First-principles data

r2SCAN meta-GGA predicts that the hafnium zirconium nitride HfZrN2 [Pm, no. 6] has a lattice constant a of 5.582 Å, a lattice constant b of 3.218 Å and a lattice constant c of 7.903 Å.
r2SCAN meta-GGA gives epsilon-Cu3Sn [Pmmn, no. 59] a lattice constant a of 4.287 Å, a lattice constant b of 5.484 Å and a lattice constant c of 4.787 Å. Measurements on it find a = 4.32, b = 5.49, c = 4.74 Å (diffraction, on the paper's own axes).
r2SCAN+rVV10 predicts that PS3Sn [Pc, no. 7] has a lattice constant a of 6.537 Å, a lattice constant b of 7.463 Å, a lattice constant c of 11.52 Å and a β of the conventional cell of 123.8 °. In the lab, it shows a = 6.529, b = 7.485, c = 11.317 Å (on the paper's own axes).
GGA-PBE gives an As substitutional on P (next to 4 In) in aluminum indium gallium phosphide AlIn2Ga2P5 [I-4m2, no. 119] (site fraction 1/25) a lattice constant a of 4.017 Å, a lattice constant c of 28.62 Å, a mean distance from the doped site to its 4 nearest neighbours of 2.610 Å and a change in volume per atom of 0.448 %.
GGA-PBEsol predicts that a Te substitutional on S in a sheet of niobium sulfide NbS2 (site fraction 1/24) has a lattice constant a of 3.334 Å, a height between the outermost atoms of 3.615 Å, a mean distance from the doped site to its 3 nearest neighbours of 2.776 Å and a change in area per atom of 0.377 %.
GGA-PBEsol gives a Cl substitutional on O in periclase (MgO) (site fraction 1/16) a lattice constant a of 4.317 Å, a mean distance from the doped site to its 6 nearest neighbours of 2.358 Å and a change in volume per atom of 7.843 %.
GGA-PBEsol predicts that a Cu substitutional on Mg in magnesium scandium selenide MgSc2Se4 [I4_1/amd, no. 141] (site fraction 1/4) has a lattice constant a of 7.759 Å, a lattice constant c of 11.10 Å, a mean distance from the doped site to its 4 nearest neighbours of 2.415 Å and a change in volume per atom of -2.235 %.
GGA-PBEsol predicts that the potassium sodium chloride KNa4Cl5 [Immm, no. 71] has a lattice constant a of 4.030 Å, a lattice constant b of 5.809 Å and a lattice constant c of 20.32 Å.
GGA-PBE gives LiF [Fm-3m] a lattice constant a of 4.059 Å, a density of 2.576 g/cm³, a mean distance to the nearest neighbour of 2.030 Å and a mean distance from Li to its 6 nearest neighbours of 2.030 Å. In the lab, it shows a = 4.01 Å and a density of 2.635 g/cm³ (cubic, 293 K).
r2SCAN meta-GGA predicts that a Ga substitutional on Si (next to 3 Nb, 5 Si and 2 W) in niobium tungsten molybdenum silicide NbW2MoSi8 [Cmmm, no. 65] (12.5% Ga doping) has a lattice constant a of 4.575 Å, a lattice constant b of 7.979 Å, a lattice constant c of 9.155 Å, a mean distance from the doped site to its 10 nearest neighbours of 2.668 Å and a change in volume per atom of 1.756 %.
GGA-PBEsol predicts that an In substitutional on Pb in alpha-F2Pb [Pnma, no. 62] (25% In doping) has a lattice constant a of 6.404 Å, a lattice constant b of 3.804 Å, a lattice constant c of 7.516 Å, a mean distance from the doped site to its 7 nearest neighbours of 2.376 Å and a change in volume per atom of -3.125 %.
GGA-PBEsol predicts that the scandium aluminum nitride ScAlN2 [P4/mmm, no. 123] has a lattice constant a of 3.035 Å, a lattice constant c of 4.311 Å, a density of 4.180 g/cm³, a mean distance to the nearest neighbour of 2.146 Å and a shortest distance between two atoms of 2.146 Å.
r2SCAN meta-GGA predicts that a Fe substitutional on Ge (site 2 of 2) in Ge2N4Sn [Cc, no. 9] (12.5% Fe doping) has a lattice constant a of 6.947 Å, a lattice constant b of 10.08 Å, a lattice constant c of 6.099 Å, a mean distance from the doped site to its 4 nearest neighbours of 1.961 Å and a change in volume per atom of 0.959 %.
GGA-PBE gives ScInO3 [P63/mmc] a lattice constant a of 3.460 Å and a lattice constant c of 12.71 Å.
r2SCAN meta-GGA gives a Ge substitutional on P (site 2 of 3) in Al4AsP3 [R3m, no. 160] (site fraction 1/12) a lattice constant a of 3.908 Å, a lattice constant c of 38.60 Å, a mean distance from the doped site to its 4 nearest neighbours of 2.458 Å and a change in volume per atom of 1.028 %.
rev-vdW-DF2 gives a Fe substitutional on W in tungsten molybdenum telluride WMoTe4 [P-6m2, no. 187] (site fraction 1/4) a lattice constant a of 3.546 Å, a lattice constant c of 13.99 Å, a mean distance from the doped site to its 6 nearest neighbours of 2.656 Å and a change in volume per atom of -0.024 %.
r2SCAN meta-GGA gives Cd3SeS2 [Imm2] a lattice constant a of 4.215 Å, a lattice constant b of 12.65 Å and a lattice constant c of 5.958 Å.
GGA-PBEsol gives a Sb substitutional on Ge (site 2 of 3) in Ge3N8Si3 [Cc, no. 9] (site fraction 1/6) a lattice constant a of 8.168 Å, a lattice constant b of 13.96 Å, a lattice constant c of 5.803 Å, a mean distance from the doped site to its 4 nearest neighbours of 2.049 Å and a change in volume per atom of 3.210 %.
GGA-PBEsol gives a Sc substitutional on Hf in HfZr3 intermetallic [P6_3/mmc, no. 194] (site fraction 1/6) a lattice constant a of 6.366 Å, a lattice constant c of 5.071 Å, a mean distance from the doped site to its 12 nearest neighbours of 3.167 Å and a change in volume per atom of 0.114 %.
r2SCAN meta-GGA predicts that a Cl substitutional on O (site 1 of 2) in titanium oxide Ti3O [P-31c, no. 163] (site fraction 1/12) has a lattice constant a of 5.161 Å, a lattice constant c of 9.547 Å, a mean distance from the doped site to its 6 nearest neighbours of 2.295 Å and a change in volume per atom of 1.947 %.
GGA-PBE predicts that rock-salt LaAs [Fm-3m] has a lattice constant a of 6.195 Å. In the lab, it shows a = 6.13 Å (NaCl type (B1)).
DFT-LDA gives Co4NiSi10 [R-3m] a lattice constant a of 3.733 Å and a lattice constant c of 45.78 Å.
GGA-PBEsol gives the titanium molybdenum nitride TiMo3N4 [P-6m2, no. 187] a lattice constant a of 2.827 Å, a lattice constant c of 11.22 Å, a density of 8.379 g/cm³, a mean distance to the nearest neighbour of 2.131 Å and a mean distance from N to its 6 nearest neighbours of 2.152 Å.
r2SCAN meta-GGA gives an In substitutional on Mg in Mg2Ag intermetallic [I4/mmm, no. 139] (site fraction 1/18) (remark: doubtful: the k-mesh, or the interpolation on it, may be too coarse) a lattice constant a of 3.380 Å, a lattice constant c of 10.12 Å, a mean distance from the doped site to its 14 nearest neighbours of 3.165 Å and a change in volume per atom of 0.201 %.